DFT-PBEsol run on SnSi3O8 in Cmmm, -1.2% uniaxial strain along [100] finished: mean atomic volume = 8.8 Å3/atom
DFT-PBEsol run on Ca₂LaNbO₆ in Pmm2 finished: lattice constant a = 3.894 Å, b lattice parameter = 7.775 Å, c-axis lattice parameter = 5.621 Å, density ρ = 3.982 g/cm^3, average nearest-neighbor distance ⟨dNN⟩ = 2.046 Å
DFT-PBE run on ordered NbAs₀.₂₅P₀.₇₅ in C2, +0.5% biaxial strain in the (001) plane finished: energy difference ΔE with respect to the unstrained lattice = 0.930 meV atom⁻¹, half-trace of the in-plane stress tensor (compression negative) = 2.023 GPa
HSE06@PBE run on AlN in Fm-3m finished: calculated E_gap = 5.78 eV [expt.: AlN (2H, P63mc): band gap 6.05 eV (direct)]
rSCAN run on SnO in Pmn2₁, -1% uniaxial strain along [001] finished: harmonic average of the effective mass of holes over crystal directions = 0.866 m0
DFT-PBEsol run on ScMoGa₂ in Pmm2 finished: density ρ = 6.965 g/cm^3, average nearest-neighbor distance ⟨dNN⟩ = 2.762 Å, lattice constant a = 2.853 Å, b lattice parameter = 4.487 Å, c-axis lattice parameter = 5.221 Å, Mo-site bond length averaged over the 12 nearest neighbours = 2.849 Å
MACE-MPA-0 (machine-learned potential) run on ordered Cd₀.₅Zn₀.₅Te in R3m, -1.5% biaxial strain in the (0001) plane finished: energy difference ΔE with respect to the unstrained lattice = 3.622 meV atom⁻¹, half-trace of the in-plane stress tensor (compression negative) = -1.192 GPa
DFT (r2SCAN) run on ordered CdSe₀.₈Te₀.₂ in I4̄m2, on the lattice of Hg5Se4Te finished: calculated Eg^dir = 0.835 eV [expt.: CdSe0.8Te0.2 (alloy, P63mc): band gap 1.56 eV (film, optical absorption)]